formula & symmetry & system & expt. & functional & result \\
\hline
C2Cr3N4Ti3 & P3m1, no. 156 & - & - & LDA & a-axis length 2.921 angstrom; lattice constant c 13.99 angstrom; calculated density 6.096 g/cc; nearest-neighbor distance averaged over all atoms 2.022 angstrom \\
Co2K7O6Rb & C2/m, no. 12 & - & - & PBE+U & ΔE_f -1.37 eV atom⁻¹ \\
In4NP3 & P-43m, no. 215 & - & - & PBE & ΔE_f -0.06 eV atom⁻¹ \\
H8Li3N4Tl & I-4, no. 82 & - & - & PBEsol & effective mass of electrons 1.28 m_0 \\
Fe2K4NiO6 & C2/m, no. 12 & - & - & PBE+U & theoretical band gap on the k-point mesh, which may exceed the true gap (0 if below 0.1 eV) 2.18 eV \\
c-boron monophosphide & - & - & Poisson's ratio = 0.19, Vickers hardness = 33 GPa (indentation), Debye temperature = 950 K (calorimetric, T→0 limit from published cryogenic heat capacities) & PBEsol+D3 & Poisson's ratio (Voigt–Reuss–Hill average) 0.131; estimated Vickers hardness (empirical correlation) 24.06 GPa; aggregate compressional wave velocity V_P 11.20 km/s; aggregate shear-wave velocity V_S 7.303 km/s; Θ_D (elastic) 1053 K \\
BBiSc3 & Pm-3m, no. 221 & - & - & LDA & electronic DOS in a window of about ±0.2 eV centered on the Fermi energy 0.539 states/eV per atom \\
phenacite-type germanium(IV) nitride & - & - & - & PET-OMat-S+D3(BJ) (machine-learned potential) & cell volume per atom 12.5 Å³ per atom \\
F3NbRb & Pm-3m, no. 221 & - & - & PET-MAD-S 1.6 (machine-learned potential) & cell volume per atom 16.0 Å³ per atom \\
AgFeInPd & F-43m, no. 216 & - & - & PBE & DOS at E_F 0.629 states/eV per atom; mean Fermi speed 4.372 10⁵ m/s; spin polarisation in the vicinity of the Fermi level -48.24 %; max. atomic spin moment m_s 3.005 μB \\
BiBr2CuI2 & P2/m, no. 10 & - & - & r2SCAN+rVV10 & theoretical smallest direct gap 0.522 eV \\
AsBrPb4Te2 & P-1, no. 2 & P-1 order & - & PET-OMAD-S (machine-learned potential) & cell volume per atom 31.7 Å³ per atom \\
TiMo & Cmmm & - & - & optB88-vdW & cell volume per atom 15.8 Å³ per atom \\
Sr2ZrTaO6 & P4/mmm & - & - & PET-OMat-S (machine-learned potential) & lowest q = 0 optical phonon frequency ν_opt (minus sign if imaginary) 45.48 1/cm \\
CoRh & P3m1, no. 156 & - & - & r2SCAN+rVV10 & electronic DOS in a window of about ±0.2 eV centered on the Fermi energy 1.176 states/eV per atom; spin polarisation in the vicinity of the Fermi level -34.58 %; max. atomic spin moment m_s 2.103 μB \\
Al (aluminium) & Cmcm, no. 63 & - & Al (Fm-3m): density = 2.7 g/cm³ (cast) & PBE & calculated density 2.536 g/cc; nearest-neighbor distance averaged over all atoms 2.793 angstrom; a-axis length 2.804 angstrom; length of lattice vector b 8.918 angstrom; lattice constant c 2.826 angstrom; shortest interatomic distance involving Al 2.793 angstrom \\